r2SCAN meta-GGA run on Ge3Si12Sn (#160), (0001) in-plane biaxial strain of -0.75% finished: energy relative to the unstrained cell = 1.658 meV/atom, mean in-plane stress, positive in tension = -1.611 GPa
DFT (PBE) run on cubic ferroferric oxide, uniaxial strain ε = +2.4% along [111] (remark: not the ground state) finished: lattice constant a = 8.547 Å, density = 4.929 g/cm³, mean distance to the nearest neighbour = 1.983 Å, shortest distance from Fe to its first shell of neighbours = 1.940 Å, longest distance from Fe to its first shell of neighbours = 2.086 Å, mean transverse strain = -0.695 % [measured: unstrained Fe3O4 (Fd-3m): a = 8.397 Å (298 K); unstrained Fe3O4 (magnetite, Fd-3m): density = 5.175 g/cm³]
DFT-LDA run on SrAgAs (P63/mmc), +2.4% uniaxial strain along [1-100] finished: mean transverse strain = -0.705 %
PBE0@PBE run on tungsten disulfide (#194) finished: calculated band gap = 2.0 eV [measured: band gap = 1.35 eV (indirect)]
DFT (PBEsol) run on 8H-zinc sulphide, (0001) in-plane biaxial strain of -3% finished: static permittivity = 9 [measured: unstrained ZnS (phase not stated): static permittivity = 8 (polycrystal, Irtran 2, at 8.5-12 GHz)]
GFN1-xTB (tight binding) run on Bi2Te3 (R-3m), +1.5% biaxial strain in the (0001) plane finished: energy relative to the unstrained cell = 1.807 meV/atom, mean in-plane stress, positive in tension = 0.636 GPa
DFT (PBEsol) run on CoFe (#65) finished: density of states within about 0.2 eV of the Fermi level = 0.907 states/eV per atom, mean Fermi velocity = 3.456 10⁵ m/s, spin polarisation near the Fermi level = -64.21 %, shear modulus (Hill average) = 97.08 GPa, Young's modulus (Hill average) = 253.8 GPa, largest spin moment on one atom = 2.520 μB [measured: CoFe (CuZn type, Pm-3m): ordered moment = 3 μB (for Fe, ordered state)]
DFT (PBE) run on 4H-silicon carbide, (0001) in-plane biaxial strain of -2.4% finished: lattice constant a = 3.020 Å, lattice constant c = 10.18 Å, density = 3.314 g/cm³, mean distance to the nearest neighbour = 1.861 Å, shortest distance from Si to its first shell of neighbours = 1.860 Å, longest distance from Si to its first shell of neighbours = 1.897 Å [measured: unstrained SiC (4-layer polytype, P63mc): density = 3.19 g/cm³ (ceramic, sintered, mixed 4H/6H, powder with 0.22 wt% O); unstrained SiC (4H, P63mc): a = 3.073, c = 10.053 Å (300 K, X-ray diffraction)]
PBE+D3 run on α-CdSO4 (Pmn21), +3% biaxial strain in the (100) plane finished: calculated smallest direct gap = 3.104 eV
DFT (PBE) run on GeO8Si3 (#65), (001) in-plane biaxial strain of -1.5% finished: hole mass (harmonic mean over directions) = 1.245 m_e
PBE+D3(BJ) run on Al4SSeTe2 (#156) finished: lowest optical phonon at the zone centre (negative if imaginary) = 22.83 cm⁻¹
AM05 run on wurtzite GaSb (P63mc), +2% biaxial strain in the (10-10) plane finished: calculated band gap = 0.0 eV [measured: GaSb (P63mc): band gap = 0.84 eV (nanostructure, monochromated valence EELS onset)]
GLLB-SC run on rhombohedral BiAlO3 (R3c), +2.4% uniaxial strain along [0001], other dimensions held finished: mean electron mass = 0.44 electron masses
DFT (PBE) run on Al3Ni2 (#164), keeping the Pt2Al3 lattice finished: density of states within about 0.2 eV of the Fermi level = 0.302 states/eV per atom
HSE06@PBE run on Ge4SnTe5 (#8), (001) in-plane biaxial strain of +1.2% (remark: doubtful: the step to a band edge, which was taken from another method's bands, may not hold here) finished: calculated band gap = 0.8 eV
RPBE run on zincblende niobium nitride finished: density of states within about 0.2 eV of the Fermi level = 0.710 states/eV per atom, mean Fermi velocity = 3.718 10⁵ m/s, energy relative to the WC type structure = 406.1 meV/atom